formula & symmetry & experiment & theory & remark & result \\
\hline
CdP2O6N2H6 & P3 & - & HSE06 & - & calculated least direct gap 6.33 eV \\
Ga5AlSb5As & P3m1 & - & HSE06 & - & calculated least direct gap 0.72 eV; calculated band gap with spin-orbit coupling 0.48 eV \\
Mg3VS4 & R-3m & - & HSE06 & - & calculated least direct gap 2.78 eV \\
CuBe$_{2}$InTe$_{4}$ & I$\bar{4}$2m, #121 & - & HSE06+D3 & - & calculated least direct gap 2.22 eV; calculated band gap with spin-orbit coupling 1.22 eV; density 5.87 g/cm³; energy above competing phases 36 meV/atom \\
YSeF & Cmcm & - & HSE06 & - & calculated least direct gap 3.83 eV; calculated band gap with spin-orbit coupling 3.37 eV; density 4.69 g/cm³; energy above competing phases 10 meV/atom \\
PbCdBr4 & P2/c & - & HSE06 & - & calculated least direct gap 3.70 eV \\
BiGeSbO$_{6}$ & P312, #149 & - & HSE06 & - & calculated least direct gap 4.18 eV; calculated band gap with spin-orbit coupling 3.19 eV \\
ordered Ba$_{1.5}$Ca$_{0.5}$AsF & P$\bar{1}$, #2 & - & HSE06+D3 & - & calculated least direct gap 2.33 eV; calculated band gap with spin-orbit coupling 2.28 eV; density 4.99 g/cm³; energy above competing phases 30 meV/atom \\
Th$_{7}$Zr$_{3}$O$_{20}$ & P$\bar{1}$, #2 & - & HSE06 & - & calculated least direct gap 5.88 eV \\
AlVO$_{3}$ & R$\bar{3}$, #148 & - & HSE06 & - & calculated least direct gap 3.20 eV; density 4.51 g/cm³; energy above competing phases 21 meV/atom \\
SrAgAsS3 & P213 & - & HSE06 & - & calculated least direct gap 3.79 eV \\
TmCuO$_{2}$ & P6$_{3}$/mmc, #194 & - & HSE06 & 4f levels left out & calculated least direct gap 4.10 eV \\
Ag$_{2}$CdSnSe$_{2}$S$_{2}$ & C2, #5 & - & HSE06 & - & calculated least direct gap 1.20 eV; calculated band gap with spin-orbit coupling 1.16 eV \\
Zn$_{3}$CoSe$_{4}$ & I$\bar{4}$2m, #121 & - & HSE06 & - & calculated least direct gap 2.79 eV; calculated band gap with spin-orbit coupling 2.71 eV \\
RaAg$_{2}$GeS$_{4}$ & I222, #23 & - & HSE06 & - & calculated least direct gap 2.00 eV \\
Zn$_{4}$B$_{6}$O$_{12}$S & I$\bar{4}$3m, #217 & - & HSE06 & - & calculated least direct gap 6.54 eV \\
cubic cadmium(II) fluoride & - & smallest direct gap = 8.7 eV & HSE06 & - & calculated least direct gap 5.80 eV \\
CdGe$_{2}$O$_{5}$ & Pbam, #55 & - & HSE06 & - & calculated least direct gap 3.76 eV; calculated band gap with spin-orbit coupling 3.74 eV \\
ZnBeS2 & Cm & - & r²SCAN & - & calculated least direct gap 3.72 eV \\
Ba$_{4}$WO$_{7}$ & P2$_{1}$, #4 & - & B3LYP & - & calculated least direct gap 4.58 eV; density 6.27 g/cm³; energy above competing phases 24 meV/atom \\
Mg3Al14O24 & P-3m1 & - & HSE06 & - & calculated least direct gap 6.76 eV \\
Na$_{4}$MgWN$_{4}$ & I222, #23 & - & HSE06 & - & calculated least direct gap 3.22 eV; density 3.99 g/cm³ \\
K$_{2}$HgTiTe$_{4}$ & I$\bar{4}$2m, #121 & - & HSE06 & - & calculated least direct gap 2.12 eV \\
tungsten sulfide selenide & Pnnm, #58 & WSeS (P3m1): optical gap = 1.89 eV (film, 1 layer, 4 K, reflectance contrast and photoluminescence); WSeS (alloy, P63/mmc): optical gap = 1.77 eV (1 layer, micro-photoluminescence peak) & HSE06 & - & calculated least direct gap 1.89 eV; calculated band gap with spin-orbit coupling 1.43 eV \\
TlAsO$_{3}$ & R$\bar{3}$, #148 & - & r2SCAN+rVV10 & - & calculated least direct gap 2.86 eV \\
PaHf$_{2}$O$_{2}$N$_{3}$ & Cmcm, #63 & - & HSE06 & - & calculated least direct gap 3.54 eV; calculated band gap with spin-orbit coupling 3.50 eV; density 9.15 g/cm³; energy above competing phases 24 meV/atom \\
SrHg$_{3}$Ti$_{4}$O$_{12}$ & Im$\bar{3}$, #204 & - & HSE06 & - & calculated least direct gap 3.06 eV; calculated band gap with spin-orbit coupling 2.98 eV \\
Tb7MnBr12 & R-3 & - & HSE06 & 4f levels left out & calculated least direct gap 0.79 eV \\
ordered In$_{0.5}$Ga$_{0.5}$N & I$\bar{4}$2d, #122 & In0.5Ga0.5N (alloy, wurtzite, P63mc): band gap = 1.75 eV (film, 295 K, optical absorption) & HSE06 & - & calculated least direct gap 1.53 eV; calculated band gap with spin-orbit coupling 1.53 eV \\
TlIn$_{2}$F$_{7}$ & C2/m, #12 & - & HSE06 & - & calculated least direct gap 4.96 eV; calculated band gap with spin-orbit coupling 4.89 eV \\
scheelite-type lutetium orthophosphate & - & LuPO4 (I41/amd): optical gap = 8.6 eV (host exciton creation energy) & HSE06 & - & calculated least direct gap 7.91 eV; calculated band gap with spin-orbit coupling 7.86 eV \\
Te$_{3}$SO$_{12}$ & P$\bar{1}$, #2 & - & HSE06 & - & calculated least direct gap 2.15 eV \\